{"formula": "CdPb3Te2S2", "sg": "Pmmm", "xc": "GGA-PBEsol", "average volume per atom [Å3/atom]": 28.5}
{"formula": "IrBaSiO6", "sg": "P312", "case": "+2% uniaxial deformation along [11-20]", "xc": "r²SCAN", "average volume per atom [Å3/atom]": 13.9}
{"formula": "ZnPb3STe3", "sg": "Amm2", "xc": "PET-OMAD-S (machine-learned potential)", "average volume per atom [Å3/atom]": 31.0}
{"formula": "AgMn2InTe4", "sg": "I-42m", "case": "+0.75% biaxial strain in the (001) plane", "xc": "GGA-PBEsol", "average volume per atom [Å3/atom]": 30.9}
{"formula": "Co4MoHf", "sg": "F-43m", "xc": "GGA-PBEsol", "average volume per atom [Å3/atom]": 12.3}
{"formula": "ordered SnSi1.5Ge0.5C2", "sg": "R3m", "case": "at 6 gigapascals", "xc": "HSE06", "average volume per atom [Å3/atom]": 13.8}
{"formula": "Al2HgTe4", "sg": "I-4", "xc": "GGA-PBEsol", "average volume per atom [Å3/atom]": 31.7}
{"formula": "NiP", "sg": "Cmcm", "observed": "NiP (Pbca): volume = 12.72 Å³/atom (diffraction)", "xc": "GGA-PBEsol", "average volume per atom [Å3/atom]": 11.8}
{"formula": "HfZr5Rh4Cu2", "sg": "I4mm", "xc": "GGA-PBEsol", "average volume per atom [Å3/atom]": 17.0}
{"formula": "KIF2", "sg": "P63/mmc", "case": "biaxially strained by -3% in the (10-10) plane", "xc": "r²SCAN", "average volume per atom [Å3/atom]": 25.0}
{"formula": "GaCd2CuSe4", "sg": "I-4", "case": "biaxially strained by -1.2% in the (110) plane", "xc": "SevenNet-l3i5 (machine-learned potential)", "average volume per atom [Å3/atom]": 25.8}
{"formula": "Au3KRb2Sb2", "sg": "R-3m", "case": "at 2 gigapascals", "xc": "r²SCAN+D3(BJ)-ATM+SOC", "average volume per atom [Å3/atom]": 29.5}
{"formula": "Ru2Ge3", "sg": "P-4c2", "case": "+1.5% biaxial strain in the (001) plane", "observed": "unstrained Ru2Ge3 (P-4c2): volume = 14.76 Å³/atom (diffraction)", "xc": "r²SCAN", "average volume per atom [Å3/atom]": 15.5}
{"formula": "ScLaO3", "sg": "P-6m2", "observed": "ScLaO3 (Pnma): volume = 13.31 Å³/atom (diffraction)", "xc": "LDA", "average volume per atom [Å3/atom]": 18.0}
{"formula": "ordered ZnS0.5Se0.5", "sg": "Cm", "xc": "GGA-PBEsol", "average volume per atom [Å3/atom]": 20.8}
{"formula": "PbPd5", "sg": "R32", "xc": "EAM (force field)", "average volume per atom [Å3/atom]": 17.0}
{"formula": "PtPd6Cu", "sg": "Fm-3m", "xc": "r²SCAN+SOC", "average volume per atom [Å3/atom]": 14.6}
{"formula": "RhPt2", "sg": "P-3m1", "xc": "r²SCAN+SOC", "average volume per atom [Å3/atom]": 14.8}
{"formula": "Ga2PtRhTi2", "sg": "P-6m2", "case": "biaxially strained by +0.8% in the (0001) plane", "xc": "BLYP", "average volume per atom [Å3/atom]": 16.0}
{"formula": "InCsBr2", "sg": "R-3m", "case": "biaxially strained by +1.5% in the (0001) plane", "xc": "LAK", "average volume per atom [Å3/atom]": 44.0}
{"formula": "InPt5", "sg": "P-62m", "case": "biaxially strained by -1.6% in the (0001) plane", "xc": "r²SCAN+SOC", "average volume per atom [Å3/atom]": 15.8}
{"formula": "BiGaTeSe", "sg": "Cm", "xc": "GGA-PBEsol", "average volume per atom [Å3/atom]": 27.4}
{"formula": "CsNS3", "sg": "R3m", "xc": "PET-MAD-S 1.6 (machine-learned potential)", "average volume per atom [Å3/atom]": 29.3}
{"formula": "PbSnNb10", "sg": "C2/m", "case": "-0.75% uniaxial deformation along [100]", "xc": "HSEsol", "average volume per atom [Å3/atom]": 18.0}
{"formula": "InLuK2O4", "sg": "P2/m", "xc": "vdW-DF-cx", "average volume per atom [Å3/atom]": 14.9}
{"formula": "CsBrF2", "sg": "P63/mmc", "xc": "r²SCAN", "average volume per atom [Å3/atom]": 31.1}
{"formula": "WFeMo8", "sg": "P-1", "xc": "PET-OMat-S (machine-learned potential)", "remark": "not the ground state", "average volume per atom [Å3/atom]": 15.5}
{"formula": "AuK3SeS", "sg": "R3c", "xc": "r²SCAN", "average volume per atom [Å3/atom]": 33.2}
{"formula": "GaAuSSe", "sg": "P63mc", "xc": "rVV10", "average volume per atom [Å3/atom]": 23.7}
{"formula": "MgGeN2", "sg": "R3m", "case": "+0.5% uniaxial deformation along [0001]", "xc": "rev-vdW-DF2", "average volume per atom [Å3/atom]": 12.2}
{"formula": "TlLi2AsI6", "sg": "R-3", "xc": "GGA-PBEsol", "average volume per atom [Å3/atom]": 35.8}
{"formula": "PtHf3Se8", "sg": "P-3m1", "xc": "r²SCAN+D3(BJ)", "average volume per atom [Å3/atom]": 24.3}